First-principles data

crystal, space group, case, theory, remark, ΔEf [eV per atom], experimental value
Mg2ZrTiO6, I4mm, -, r2SCAN meta-GGA, -, -3.00, -
NiFe, "Pm-3m, cubic", -, DFT-LDA, -, 0.13, -
InGaNAs, P3m1, -, PET-OMat-S (machine-learned potential), -, -0.10, -
NbSn3S2Se6, "P3m1, trigonal", -, PBE+D3(BJ), -, -0.49, -
Hf3ZrO8, P1, P1 order with 41% unlike pairs, MACE-MPA-0 (machine-learned potential), -, -3.68, -
ZrNi5, F-43m, -, r²SCAN+rVV10, -, -0.29, "formation enthalpy = -209.9 kJ/mol, or -0.3625 eV/atom (powder, calorimetry)"
TaNb3N4, "Pmm2, orthorhombic", -, PET-OMAD-S (machine-learned potential), -, -1.29, -
PdFe, Pm-3m, -, r2SCAN meta-GGA, not the ground state; doubtful: it includes the strain energy of another functional's geometry, 0.00, -
TlIn2P3, "P3m1, trigonal", -, r2SCAN meta-GGA, doubtful: it includes the strain energy of another functional's geometry, -0.19, -
Mn3Ag2Cu, "P3m1, trigonal", -, DFT (PBE), doubtful, 0.30, -
B4NPAs2, "Pmm2, orthorhombic", -, DFT-LDA, doubtful: it includes the strain energy of another functional's geometry, 0.27, -
WTeO6, "Pmmn, orthorhombic", -, rev-vdW-DF2, -, -1.43, -